Calculated properties

DFT-HSE06 gives U2N2Te (I4/mmm) a net magnetic moment of 0.8 μB per atom.

DFT-r2SCAN gives SrYFe2O5 (P4/mmm) a net magnetic moment of 0.9 μB per atom.

PBEsol+SOC predicts that C15 PuRu2 has a net magnetic moment of 1.2 μB per atom.

vdW-DF-cx predicts that Na2LiFeH6 (P-3m1) (spins parallel) has a net magnetic moment of 0.1 μB per atom.

PBEsol+SOC predicts that Sc4ZrTaCo6 (I4/mmm) has a net magnetic moment of 0.2 μB per atom.

DFT-r2SCAN gives UGeS (P4/nmm) a net magnetic moment of 0.8 μB per atom.

HSEsol predicts that LiFeHfSnO6 (R3) (remark: not the ground state) has a net magnetic moment of 0.5 μB per atom.

r2SCAN+D3(BJ) predicts that AmNTe (P4/nmm) has a net magnetic moment of 1.5 μB per atom.

DFT-PBEsol predicts that Mn4Fe2PbGa (P-4m2) (remark: not the ground state; doubtful: the cells may be in different spin or electronic states, so their differences needn't come from the stated change) has a net magnetic moment of 1.3 μB per atom.

DFT-PBEsol predicts that RuPt6Ni (P4/mmm) has a net magnetic moment of 0.1 μB per atom.

DFT-HSE06 gives PtMn (P4/mmm) (+0.75% uniaxial strain along [100]) a net magnetic moment of 0.0 μB per atom.

HSE12 gives FeNi7B4 (Cmm2) (+1.5% shear strain between [001] and [010]) a net magnetic moment of 0.4 μB per atom.

DFT-HSE06 gives Co3P (I-4) a net magnetic moment of 1.0 μB per atom.

TM gives FeIrPtGa (F-43m) (on the lattice of FeIrNiGa) a net magnetic moment of 0.9 μB per atom.

optPBE-vdW predicts that CrPt6P (P4/mmm) has a net magnetic moment of 0.5 μB per atom.

optPBE-vdW predicts that CoIr2Si4 (C2/m) (on the lattice of CoIr2Ge4) has a net magnetic moment of 0.1 μB per atom.

DFT-HSE06 gives MnN (I4/mmm) (+2% biaxial strain in the (001) plane, other dimensions held) a net magnetic moment of 0.0 μB per atom.

DFT (LDA) gives CrSb2Se6 (R3) a net magnetic moment of 0.2 μB per atom.

DFT-HSE06 gives IrCr2SbO8 (Cmmm) (+1.5% uniaxial strain along [001]) (remark: doubtful) a net magnetic moment of 0.3 μB per atom.

LAK gives Ni8N (Fm-3m) a net magnetic moment of 0.6 μB per atom.

DFT-r2SCAN predicts that Ni2Co7 (Immm) (on the lattice of Ni2Cu7) has a net magnetic moment of 1.6 μB per atom.

DFT-PBEsol gives corundum-type V2O3 (at 9 GPa) a net magnetic moment of 0.4 μB per atom.

DFT-r2SCAN gives Ba2CdReO6 (Fm-3m) a net magnetic moment of 0.1 μB per atom. Experiment gives Ba2CdReO6 (I4/m) a saturation moment per atom of 0.021 μB (polycrystal, 2 K, magnetometry at 7 T).

DFT (LDA) predicts that Cr3Fe5 (Cmmm) has a net magnetic moment of 0.1 μB per atom.

DFT-PBEsol gives Co5Cu (P2/m) (-1.5% biaxial strain in the (010) plane) a net magnetic moment of 1.3 μB per atom.

optB88-vdW predicts that Au4Ni3 (Cm) has a net magnetic moment of 0.1 μB per atom.

DFT-r2SCAN predicts that RbCrF3 (C2/m) has a net magnetic moment of 0.8 μB per atom.

SCAN gives VPtS4 (P-3m1) a net magnetic moment of 0.2 μB per atom.

DFT-r2SCAN gives Re2Co2Pd2GaAl (P-4m2) a net magnetic moment of 0.6 μB per atom.

HISS predicts that LuFeNO (P4/mmm) (spins parallel) has a net magnetic moment of 1.0 μB per atom.

r2SCAN-L gives Fe2Pd6Au (Fmmm) (spins alternating (010) planes) a net magnetic moment of 0.0 μB per atom.

DFT-HSE06 gives H4CoO2F2 (C2/m) a net magnetic moment of 0.3 μB per atom.